Calculated properties

ZrSeTe, sheet by r²SCAN -> VBM depth below vacuum 5.06 eV
hexagonal ordered Si0.5Ge0.5 in P6_3/mmc, no. 194 by rev-vdW-DF2 (remark: doubtful: it includes the strain energy of another functional's geometry) -> heat of formation 0.33 eV/atom
argutite (germanium dioxide) by r²SCAN (remark: doubtful: it includes the strain energy of another functional's geometry) -> heat of formation -1.86 eV/atom [measured: formation enthalpy = -580.1 kJ/mol (298.15 K)]
Tl2Ga2SeTe3 in Cmcm by SCAN (remark: doubtful: it includes the strain energy of another functional's geometry) -> ΔE relative to the Fmm2 configuration -1.204 meV atom⁻¹
trigonal platinum disulfide (PtS2) in P-3m1, no. 164, uniaxial strain ε = +2% along [1-100] by GFN1-xTB (tight binding) (remark: without LO-TO splitting) -> highest-frequency Γ mode without LO–TO splitting 451 cm⁻¹ [measured: PtS2 (P-3m1): highest zone-centre phonon = 343 cm⁻¹ (film, Raman)]
monoclinic Ga2AlSbAs2 in Cm, no. 8, ε_biax = -1% in the (001) plane by DFT-LDA -> hole eff. mass (directional harmonic avg.) 0.112 m_e, total energy per atom referenced to zero strain 1.925 meV atom⁻¹, average in-plane normal stress (+ tensile, − compressive) -1.301 GPa
TiW2 in I4/mmm by EAM (force field) -> c44 133.6 GPa, Poisson's ratio (Voigt–Reuss–Hill average) 0.281, polycrystalline longitudinal elastic wave velocity v_l 5.146 km/s, shear sound speed (polycrystalline) 2.842 km/s, θ_D from elastic constants 371.4 K
orthorhombic FeBi6Ti4O18 in Fmm2, no. 42 by PBE+U -> largest on-site spin moment 3.710 Bohr magnetons
rhombohedral ordered InP0.25As0.75 in R3m, no. 160 by GFN1-xTB (tight binding) -> V/N 27.7 Å³ per atom
rhombohedral ordered TlCl0.5I0.5 in R-3m, no. 166 by HSE06@PBE -> computed min. direct gap 2.197 eV
hexagonal TaNb5As6 in P-6m2, no. 187 by PET-OMAD-S (machine-learned potential) -> heat of formation -0.72 eV/atom
trigonal ordered Mg0.125Zn0.875S in P3m1, no. 156, ε_biax = +1% in the (0001) plane by GGA-PBE -> V/N 20.8 Å³ per atom
monoclinic GeSiCSn in Cm, no. 8, ε_biax = -0.75% in the (100) plane by GGA-PBE -> unit cell dimension a 12.82 Å, b lattice parameter 3.496 Å, lattice parameter c 6.951 Å, theoretical density 5.025 g/cm3, avg. NN distance r_NN 2.086 Å, shortest Ge–X distance (X in the first shell) 2.318 Å
Zn2SeTe in Pm, -1.5% biaxial strain in the (001) plane by PET-OMat-S+D3(BJ) (machine-learned potential) -> V/N 24.8 Å³ per atom
rhombohedral barium titanate in R3m, no. 160, ε_biax = +3% in the (0001) plane by GGA-PBEsol -> m_e* 2.21 m_e [measured: unstrained BaTiO3 (phase not stated): electron mass = 10 m_e (smallest effective mass, slightly oxygen-deficient)]
orthorhombic Hf2ZrTiO8 in C222, no. 21 by PET-OMAD-S (machine-learned potential) -> V/N 13.3 Å³ per atom
hexagonal cesium lithium sulfate (CsLiSO4) in P6_3, no. 173 by GGA-PBE -> heat of formation -1.92 eV/atom
monoclinic tantalum diarsenide (TaAs2) in C2/m, no. 12, ε_biax = +0.8% in the (010) plane by PET-OMAD-S+D3(BJ) (machine-learned potential) -> lowest optical-branch frequency at the BZ center (negative for an imaginary mode) 120.6 cm⁻¹
Tl5RbCl5Br in Pmmm by GGA-PBE -> longest Rb–neighbour distance in the first coordination sphere 3.349 Å
rhombohedral Li2AlBZrO6 in R3m, no. 160 by GGA-PBE -> avg. NN distance r_NN 1.731 Å
trigonal InAl2Sb3 in P3m1, no. 156, at the lattice parameters of InGa2Sb3 by rev-vdW-DF2 -> computed min. direct gap 0.546 eV
orthorhombic ordered Hf0.5Ti0.5N in Pmmn, no. 59, ε_biax = -1% in the (001) plane by r²SCAN -> V/N 10.5 Å³ per atom
monoclinic Ca2WMoO8 in C2, no. 5, ε_biax = -0.5% in the (010) plane by GGA-PBE -> total energy per atom referenced to zero strain 0.315 meV atom⁻¹, average in-plane normal stress (+ tensile, − compressive) -0.616 GPa
monoclinic BiFeTa2O8 in Cm, no. 8 by PBE+U -> net magnetic moment μ 0.42 μB per atom
AlB2-type TaB2 in P6/mmm by GGA-PBEsol -> θ_D from elastic constants 652.2 K [measured: Debye temperature = 545 K]
palladosilicide (palladium silicide), 7.5 GPa by GGA-PBEsol -> V/N 13.4 Å³ per atom [measured: Pd2Si (P-62m) at ambient pressure: volume = 13.94 Å³/atom (diffraction)]
CuAl3 in C2/m by GGA-PBEsol -> DOS within ~0.2 eV of E_F 0.348 states/eV per atom
orthorhombic NaLaSn2O6 in Pmm2, no. 25 by GGA-PBE -> m_e* 0.22 m_e
monoclinic W2NbMoGe2Si6 in Pm, no. 6 by GGA-PBEsol -> unit cell dimension a 6.487 Å, b lattice parameter 3.235 Å, lattice parameter c 8.000 Å, theoretical density 8.609 g/cm3, avg. NN distance r_NN 2.617 Å, angle β between the conventional lattice vectors a and c 90.01 deg
monoclinic Cu3Al2 in C2/m, no. 12, ε_biax = +0.5% in the (001) plane by GGA-PBEsol -> V/N 12.7 Å³ per atom
trigonal ordered Ga0.75Al0.25N in P3m1, no. 156 by GGA-PBE -> unit cell dimension a 3.195 Å, lattice parameter c 10.39 Å, theoretical density 5.282 g/cm3, avg. NN distance r_NN 1.942 Å, shortest N–X distance (X in the first shell) 1.906 Å, longest N–neighbour distance in the first coordination sphere 1.983 Å
CrSnTe3, sheet by MS2 -> largest on-site spin moment 2.766 Bohr magnetons